Computed values

At the r2SCAN+U level, Cr5O12 (Pbcn, No. 60) (element: Li) shows a mean binding energy of Li in the voids of 3.18 eV per atom, a mean voltage on filling with Li of 3.18 V, a swelling on filling with Li of 1.0 %, a Li atoms taken up per formula unit of 0.5 and an energy above rivals once filled with Li of 45 meV per atom.
According to a learned potential, on a structure that the potential relaxed and DFT didn't, Sr3Sm2Zr4F28 (P1) has a volume by a learned potential, on a structure that it relaxed and DFT didn't of 13.53 Å³ per atom, a formation energy by a learned potential, on a structure that it relaxed and DFT didn't of -4.113 eV per atom and an energy above rivals by a learned potential, on a structure that it relaxed and DFT didn't of 52 meV per atom.
According to DFT (PBE), RbGeF3 (R3m) has a net moment of 0.00 μB per atom.
At the r2SCAN+rVV10 level, KSnAs (P6_3mc, No. 186) shows a net moment of 0.00 μB per atom.
According to r2SCAN+U+rVV10, V3O5(OH) (Cm, No. 8) has a net moment of 0.40 μB per atom.
According to DFT (r2SCAN), RbTiF3 (Pm-3m, No. 221) has a net moment of 0.00 μB per atom.
According to r2SCAN+rVV10, LuAsO4 (I41/a) has a bulk modulus of 176 GPa, a shear modulus of 87 GPa and a Young's modulus of 224 GPa.
According to r2SCAN+U, Gd3FeO6 (Cmc21) has a density of 7.45 g/cm³ and an energy above competing phases of 9 meV/atom.
According to r2SCAN+rVV10, Li4Cr2TcO7 (P1, No. 1) has a gain of a non-collinear order over the lowest collinear one of 0.0 meV per magnetic atom, a gain of a non-collinear order with the crystal held of 0.0 meV per magnetic atom, a gain of a non-coplanar order over the lowest flat or collinear one of 0.0 meV per magnetic atom, a gain of the lowest order found, collinear or not, over the try's own of 0.0 meV per magnetic atom, a net moment per magnetic atom with spins free to turn of 1.00 μB and a magnetisation with spins free to turn of 0.29 T.
According to HSEsol, Fr2PdCl4 (I4/mmm, No. 139) has an energy of formation of -1.55 eV per atom.
According to HSEsol, cubic perovskite caesium cadmium bromide (Pm-3m, No. 221) has a calculated least direct gap of 2.32 eV and a density of 4.92 g/cm³. Experiment gives CsCdBr3 (P63/mmc) an optical gap of 4.1 eV (experimental value quoted from earlier work). Experiment gives CsCdBr3 (hexagonal, P63/mmc) a density of 4.77 g/cm³.
According to DD-r2SCANH with spin-orbit coupling, KLa2CuS6 (C2/c) has a calculated band gap of 2.89 eV. Experiment gives it a band gap of 2.4 eV (powder, 295 K, diffuse reflectance).
At the DFT (r2SCAN) level, LiBa2In (Fm-3m, No. 225) shows an energy of formation of -0.30 eV per atom.
At the r2SCAN+rVV10 level, RbVHSe (P4/mmm, No. 123) shows a net moment of 0.00 μB per atom.
According to DFT (PBE), Cs4Ni3Cr3S8 (Cmm2, No. 35) has a density of 3.87 g/cm³ and a cohesive energy of 3.77 eV/atom.
According to DFT (PBE), KBaVS4 (P21/m) has a density of 2.84 g/cm³ and a cohesive energy of 4.32 eV/atom.
According to r2SCAN+rVV10, Ni2Se (R-3m) has an energy of formation of -0.10 eV per atom.
According to r2SCAN+rVV10, CuZnI3 (Cm) has an energy of formation of -0.46 eV per atom.
According to r2SCAN+rVV10, KBaBiCl6 (P-31c, No. 163) has a density of 3.27 g/cm³, an energy above competing phases of 89 meV/atom and a cohesive energy of 3.53 eV/atom.
At the r2SCAN+rVV10 level, Y2SnSe5 (Amm2) shows a net moment of 0.00 μB per atom.
According to r2SCAN+U, Ca5Mn4O10 (C2, No. 5) has an energy of formation of -2.56 eV per atom.
At the DFT (r2SCAN) level, NaCuMnS2 (P2_1/m, No. 11) shows a calculated least direct gap of 1.40 eV.
According to r2SCAN+U, AcFeTh2O6 (R-3m) has a density of 8.43 g/cm³ and an energy above competing phases of 145 meV/atom.
According to hybrid DFT (HSE06), LiMg(SO4)F (P-1, No. 2) has a calculated least direct gap of 8.28 eV.
At the DFT (r2SCAN) level, Au2CuSn (P63/mmc) shows an energy of formation of 0.01 eV per atom.
At the DFT (r2SCAN) level, Zr5Sn3B (P6_3/mcm, No. 193) shows a density of 7.40 g/cm³, a cohesive energy of 5.68 eV/atom and a states at Fermi level of 0.541 per eV per atom.
According to DFT (r2SCAN), rock-salt lutetium monoselenide has a density of 9.57 g/cm³, a cohesive energy of 5.19 eV/atom and a states at Fermi level of 0.462 per eV per atom.
At the DFT (r2SCAN) level, NdPd4Sb12 (Im-3) (remark: 4f moments left out) shows a net moment of 0.00 μB per atom.
At the DFT (r2SCAN) level, Sr2Au9Cd8 (R-3m, No. 166) shows a net moment of 0.00 μB per atom.
At the r2SCAN+U level, calcium manganate (CaMnO3) (R-3c, No. 167) shows a lead of parallel spins with both orders on one structure of -35.6 meV per magnetic atom, a change of the lead of parallel spins for each 1% more volume of 3.48 meV per magnetic atom, an excess volume of parallel spins over the opposed order of 0.56 %, a size of the moments with parallel spins over that in the opposed order of 1.02, a size of the change in the lead of parallel spins for 1% more volume of 3.48 meV per magnetic atom and a size of the change of volume that would bring the two orders level of 9.4 %.
According to DFT (r2SCAN), NaPd3O4 (Pm-3n) has a net moment of 0.00 μB per atom.
According to DFT (PBE), Na5Mn6Sb4As2 (I4/mmm, No. 139) has a volume of 22.5 Å³ per atom.